| Formula | Space group | System | Method | Result | experimental value |
|---|---|---|---|---|---|
| Fe2Ir4Au3 | C2/m | - | PBEsol+DMFT | largest screened d-shell local moment in the paramagnetic phase 2.479 Bohr magnetons; largest instantaneous d-shell magnetic moment 2.736 Bohr magnetons | - |
| rhombohedral Sc2In2AlN5 | R3m | - | r²SCAN | computed energy band gap 1.40 eV | - |
| tetragonal ZrO2 | - | +1.5% [100]/[001] shear strain | DSH | computed energy band gap 6.57 eV | unstrained ZrO2 (tetragonal, P42/nmc): band gap 5.8 eV |
| Co2ZnGa | I4/mmm | - | HSE | computed energy band gap 0.00 eV | - |
| Sr2PbO4 | Cmce | - | B3PW91 | computed energy band gap 2.95 eV | Sr2PbO4 (orthorhombic Pbam): band gap 1.75 eV (powder, 300 K, UV-Vis diffuse reflectance) |
| orthorhombic MoRu6Co | Cmm2 | uniaxially strained by -0.8% along [010] | GGA-PBEsol | DOS near EF (about ±0.2 eV) 0.936 states/eV per atom; energy relative to the unstrained structure 1.477 meV per atom; tension-positive uniaxial stress -4.357 GPa | - |
| SrCd4Ge3 | P4/mmm | - | DFT-LDA | DOS near EF (about ±0.2 eV) 0.235 states/eV per atom | - |
| ZrTiSe3Te | Cm | at 4.5 GPa | HSE | computed energy band gap 0.00 eV | - |
| Rb2Al2Se3S | P1 | at 2 GPa | r²SCAN | computed energy band gap 3.60 eV | - |
| rhombohedral CdAlSbS | R3m | - | PET-OMat-S (machine-learned potential) | isotropic shear modulus μ (Hill approximation) 22.10 GPa; isotropic Young's modulus in the Voigt–Reuss–Hill (VRH) scheme 57.40 GPa; C11 80.78 GPa; C12 31.74 GPa; C13 27.27 GPa; C33 93.58 GPa | - |
| NbAu2 | P6/mmm | +3% biaxial strain in the (0001) plane | GGA-PBEsol | mean atomic volume 17.6 A^3/atom | unstrained NbAu2 (P6/mmm): volume 16.89 Å³/atom (diffraction) |
| paramontroseite VO2 | Pnma | +2% uniaxial strain along [001] | r²SCAN | mean atomic volume 10.6 A^3/atom | unstrained VO2 (Pnma): volume 11.21 Å³/atom (diffraction) |
| 2H-YCuO2 | - | -2.4% biaxial strain parallel to (10-10) | GW (G0W0 from HSE06) | computed energy band gap 4.02 eV | unstrained YCuO2 (phase not stated): optical gap 3.5 eV |
| trigonal MnFe | P-3m1 | - | MACE-MPA-0 (machine-learned potential) | mean atomic volume 11.1 A^3/atom | - |
| hexagonal CeZnIn | P63/mmc | +2.25% biaxial strain parallel to (11-20) | SevenNet-0 (machine-learned potential) | energy relative to the unstrained structure 3.263 meV per atom; direction-averaged in-plane stress σip (positive for tension) 0.963 GPa | - |
| VZnGa2 | I-4m2 | +2.4% uniaxial strain along [001] | LAK | DOS near EF (about ±0.2 eV) 0.396 states/eV per atom; average Fermi velocity 4.545 10⁵ m/s | - |